Calculations on CaFe$_2$O$_6$Pb in No. 123 with PBE yield a formation enthalpy of -1.54 eV atom⁻¹.

With PBE, we obtain for Sc2InBN4 in Cmmm a lowest zone-center optical phonon frequency (negative if imaginary) of -628.7 1/cm.

Calculations on Ge$_3$Pt$_8$Si$_5$ in No. 6 (+0.5% equibiaxial strain in (001)) with PBEsol yield an average DOS within approximately ±0.4 eV of the Fermi level of 0.253 states/eV per atom, an energy difference ΔE with respect to the unstrained lattice of 0.620 meV atom⁻¹ and an average of the two in-plane principal stresses (tension taken as positive) of 1.266 GPa.

Calculations on colquiriite LiCAF (+1.5% equibiaxial strain in (0001)) with PBEsol yield a mean atomic volume of 11.8 Å3/atom. Measurements on unstrained LiCaAlF6 (P-31c) find a volume of 11.57 Å³/atom (diffraction).